DFT results

We ran r2SCAN on HgIn [R-3m, rhombohedral] (remark: doubtful: the k-mesh, or the interpolation on it, may be too coarse) and found that its a-axis lattice constant is 3.688 angstrom, its c-axis length is 13.07 angstrom, its density ρ is 10.21 g/cm^3, its mean NN distance is 3.046 angstrom, its min. Hg–1NN distance is 3.046 angstrom and its maximum first-shell bond length around mercury is 3.046 angstrom. In the lab, it shows a = 3.592, c = 13.072 Å (diffraction).

We ran PBE on Ho<sub>5</sub>Cr<sub>2</sub>B<sub>6</sub> [R-3m, rhombohedral] and found that its heat of formation is -0.41 eV/atom.

We ran PBEsol on K<sub>4</sub>CdAs<sub>2</sub> [R-3m, rhombohedral] (keeping the K<sub>4</sub>ZnAs<sub>2</sub> lattice) and found that its mean NN distance is 2.926 angstrom and its average nearest-neighbor distance at the 2-coordinate Cd site is 2.455 angstrom.

We ran PBE+D3(BJ) on Sb<sub>2</sub>Se<sub>3</sub> [Pnma, orthorhombic] and found that its cell volume per atom is 26.3 Å^3/atom. As measured, it has a volume of 27.09 Å³/atom (diffraction).

When SnSiO4 [P21] (+3.6% uniaxial strain along [100], other dimensions held) is calculated with PBEsol, the direction-averaged hole mass m<sub>h</sub> (harmonic mean) is 4.518 m₀, the energy difference ΔE with respect to the unstrained lattice is 1.246 meV atom⁻¹ and the applied uniaxial stress (σ > 0 for tension) is 1.190 GPa.

We ran HSE06@PBE on Ga<sub>6</sub>P<sub>5</sub>As [Pmm2, orthorhombic] and found that its calculated band-gap energy is 2.08 eV.

We ran r2SCAN on ScGaN2 [P4/mmm] (+4.5% biaxial strain in the (001) plane) and found that its cell volume per atom is 11.2 Å^3/atom.

We ran HSEsol on InGaN2 [P3m1] and found that its calculated lowest direct bandgap is 1.381 eV. Measurements on In0.5Ga0.5N (alloy, wurtzite, P63mc) find a band gap of 1.75 eV (film, 295 K, optical absorption).